FeCo (space group #67)
functional: EAM (force field)
V/N: 11.4 Å³ per atom
experiment: FeCo (Pm-3m): volume 11.66 Å³/atom (diffraction)

Zn$_4$Hg$_2$S$_2$TeSe$_3$ (space group #8)
functional: MACE-MPA-0 (machine-learned potential)
V/N: 25.6 Å³ per atom

WNb$_2$S$_6$ (space group #12)
functional: r2SCAN+D3(BJ)
V/N: 19.3 Å³ per atom

AuV$_4$AsN$_2$ (space group #187)
functional: PET-MAD-S 1.6 (machine-learned potential)
V/N: 12.0 Å³ per atom

AgScSe$_2$ (space group #19)
functional: r2SCAN+SOC
V/N: 22.3 Å³ per atom

Heusler GaNi$_2$Ti (space group #225)
functional: SevenNet-l3i5 (machine-learned potential)
V/N: 12.8 Å³ per atom
experiment: volume 12.71 Å³/atom (diffraction)

InMgCa (space group #129)
functional: r2SCAN+SOC
V/N: 27.9 Å³ per atom

RhMnCl$_6$ (space group #5)
functional: rev-vdW-DF2
V/N: 22.2 Å³ per atom

SnIn$_5$Ag$_2$ (space group #8)
functional: MACE-MPA-0 (machine-learned potential)
V/N: 24.6 Å³ per atom

Bi$_4$S$_5$Se (space group #12)
functional: PET-OMat-S+D3(BJ) (machine-learned potential)
V/N: 27.5 Å³ per atom

AlPtCa (space group #57)
functional: PBEsol
V/N: 20.4 Å³ per atom
experiment: AlPtCa (Pnma): volume 19.82 Å³/atom (293 K, diffraction)

TeSePtS$_6$ (space group #8)
functional: r2SCAN+D3(BJ)
V/N: 22.0 Å³ per atom

Pd$_{18}$Ta$_2$CdMg$_3$ (space group #107)
functional: PBEsol
V/N: 15.0 Å³ per atom

SnSiS$_2$Te$_2$ (space group #4)
functional: LDA
V/N: 28.7 Å³ per atom

SrSbO$_2$Cl (space group #11)
functional: PBEsol
V/N: 20.8 Å³ per atom

AuZnPt$_2$ (space group #15)
functional: LDA
V/N: 14.8 Å³ per atom

V$_2$ZrTa$_3$Hf$_3$ (space group #146)
functional: PBEsol
V/N: 18.3 Å³ per atom

ThZrTiO6 (space group Cm)
functional: SG4
V/N: 13.6 Å³ per atom

V2Au (space group Fmmm)
functional: TM
V/N: 14.5 Å³ per atom

InGeTe$_3$ (space group #162)
functional: LDA
V/N: 29.6 Å³ per atom

AgNiPd3Sn (space group R3m)
functional: GAM
V/N: 17.1 Å³ per atom

Pt$_8$Mo$_2$VNb (space group #69)
functional: PBEsol
V/N: 14.9 Å³ per atom

CoTi$_3$Hf$_3$Sb$_2$ (space group #189)
functional: LDA
V/N: 18.1 Å³ per atom

Pt$_3$CoFe$_2$ (space group #10)
functional: PBEsol
V/N: 13.3 Å³ per atom

Ga$_5$InSe$_2$S$_4$ (space group #8)
functional: r2SCAN+D3(BJ)
V/N: 23.4 Å³ per atom

Ga$_2$Nb$_4$BC (space group #162)
functional: BEEF-vdW
V/N: 15.0 Å³ per atom

BeMnSe$_2$ (space group #115)
functional: r²SCAN
V/N: 21.2 Å³ per atom

SnGePt$_2$O$_8$ (space group #71)
functional: HISS
V/N: 10.5 Å³ per atom

MoBa$_3$O$_6$ (space group #148)
functional: r²SCAN
V/N: 18.4 Å³ per atom

GaInFe$_4$Y$_4$ (space group #12)
functional: PET-OMat-S (machine-learned potential)
V/N: 20.3 Å³ per atom

Pt$_4$Pd$_4$Rh (space group #8)
functional: PET-OMat-S (machine-learned potential)
V/N: 15.3 Å³ per atom

BaMg2S3 (space group Immm)
functional: PBEsol
V/N: 22.5 Å³ per atom